1. SrCu2O2 [I41/amd, tetragonal], ε_[110] = +1.5%, uniaxial: DFT (r2SCAN) CBM effective mass 0.35 m_0
2. BaBiN3 [Pm-3m, cubic]: DFT (r2SCAN) formation energy from the elements 0.82 eV/atom
3. UAs2 [Pnma, orthorhombic], ε_biax = +3.6% in the (100) plane: r²SCAN+SOC DOS within ~0.4 eV of EF 0.850 states/eV per atom, highest spin magnetic moment among all atomic sites 1.944 μ_B, maximum on-site orbital magnetic moment (absolute value) 1.230 μ_B [measured: unstrained UAs2 (P4/nmm): ordered moment = 1.6 μB (for U, 4.2 K)]
4. Nb3VSe10 [Pm, monoclinic], ε_biax = +2% in the (001) plane: rev-vdW-DF2 V/N 26.0 Å^3/atom
5. Ag3InSnBi [R3, rhombohedral], sheared by +3% between the [0001] and [1-100] axes: DFT (r2SCAN) (remark: doubtful: the cells may differ in a second way, such as a distortion that only some of them made, so their differences needn't come from the stated change) average nearest-neighbor distance 2.927 Å, minimum distance from In to its nearest neighbors 3.039 Å, longest In–neighbour distance in the first coordination sphere 3.616 Å
6. FePt4Ni4 [I4/mmm]: DFT-PBEsol magnetization M 0.76 Bohr magnetons per atom
7. C12H12Br4CuN2 [P-1], at 2 GPa: r²SCAN+D3(BJ) V/N 11.0 Å^3/atom [measured: C12H12Br4CuN2 (P-1) at ambient pressure: volume = 12.62 Å³/atom (120 K, diffraction)]
8. ordered Mg0.25Zn0.75S0.25Te0.75 [Amm2, orthorhombic], ε_[100] = -1%, uniaxial: DFT (r2SCAN) V/N 27.2 Å^3/atom